Simulation summary

Within PET-OMat-S (machine-learned potential), intermetallic Nb5V2 (C2/m) (remark: without LO-TO splitting) is found to have a top optical phonon of 210 cm-1.

Within WC, the manganese nickel fluoride MnNiF4 (Cmmm) is found to have a largest spin moment on one atom of 4.497 μB.

Within DFT-r2SCAN, the Ga_Al defect (next to 1 As and 3 Sb) in Al3BiAsSb (P3m1) (1 in 12) is found to have a lattice constant a of 4.290 Å, a lattice constant c of 10.53 Å, a mean distance from the doped site to its 4 nearest neighbours of 2.598 Å and a change in volume per atom of -0.165 %.

the hafnium titanium zirconium sulfide HfTi2ZrS8 (P2/m) was studied in vdW-DF-cx, where its theoretical gap between filled and empty levels equals 0.057 eV.

Within optB88-vdW, GeLuScTiO6 (R3) is found to have an energy of mixing from GeSc2TiO6 and GeLu2TiO6 in the R3 structure of -8.787 meV/atom.

Within DFT-PBEsol, Si2GeSn (P3m1) is found to have a density of states within about 0.4 eV of the Fermi level of 0.084 states/eV per atom.

A 2D sheet of In3Ga3S2Se4 (Cm) (1 layer) was studied in rev-vdW-DF2, where its energy of formation equals -0.50 eV/atom.

The Pd_Ni defect in intermetallic Al3Ni2 (R-3m) (25% Pd) was studied in DFT-PBE (remark: doubtful), where its lattice constant c equals 31.00 Å.

Nb3As3I2Br (Cm) was studied in DFT-PBE, where its volume equals 25.6 Å³/atom.

Within PET-MAD-S 1.6+D3(BJ) (machine-learned potential), ordered SnS1.75Se0.25 (Pm) is found to have a shear modulus (Hill average) of 22.18 GPa, a Young's modulus (Hill average) of 56.01 GPa and a Poisson's ratio (Hill average) of 0.263.

Within DFT (LDA), the S_Mo⁰ defect in TiMoS3Se (P3m1) (24-atom cell, from the pure elements) (remark: doubtful: it includes the strain energy of another functional's geometry) is found to have a defect formation energy of 5.30 eV.

The Sb_i⁰ defect in barium platinum antimonide BaPtSb (P-6m2) (24-atom cell, from the pure elements) was studied in DFT-r2SCAN, where its defect formation energy equals 1.50 eV.

Within DFT-r2SCAN, the (100) surface plane of tungsten digermanide (I4/mmm) (14.9 Å film) is found to have a work function of 4.88 eV.

Ga3Al2BP6 (Cm) was studied in DFT-PBE, where its static permittivity equals 11.8.

Within DFT-r2SCAN, ScTiB4 (Immm) is found to have a density of states within about 0.4 eV of the Fermi level of 0.214 states/eV per atom.

The (010) surface of ZnAs (Pbca) (7.3 Å film) was studied in DFT-PBE, where its surface energy equals 0.47 J/m2.

The Al_Pd⁰ defect in delta-Pd2Al3 (30-atom cell) was studied in TPSS, where its density of states within about 0.4 eV of the Fermi level equals 0.217 states/eV per atom.

The (100) surface plane of gallium aluminum antimonide Ga2AlSb3 (Imm2) (4.4 Å film) was studied in DFT-PBE, where its theoretical band gap equals 1.07 eV.

Within DFT-PBEsol, the (11-20) surface of InGaAl2N4 (P3m1) (4.8 Å film) is found to have an ionization energy of 5.36 eV.

Within DFT (LDA), a neutral In interstitial in InGaP2 (P3m1) (32-atom cell, from the pure elements) is found to have a defect formation energy of 2.67 eV.

The (100) surface plane of iridium cobalt silicide IrCoSi2 (P2_1) (9.1 Å film) was studied in revPBE (remark: doubtful: it includes the strain energy of another functional's geometry), where its surface energy equals 2.18 J/m2.

4H-Ag (P63/mmc) was studied in MEAM (force field), where its volume equals 16.9 Å³/atom. Experiment gives it a volume of 18.04 Å³/atom (diffraction).

The (110) surface plane of ordered Sn0.5Si0.5O2 (C222_1) (15.4 Å film) was studied in DFT-PBEsol, where its electron affinity equals 5.72 eV.

The (010) surface plane of MnP-type nickel monogermanide (5.2 Å film) was studied in DFT-PBEsol, where its surface energy equals 1.69 J/m2.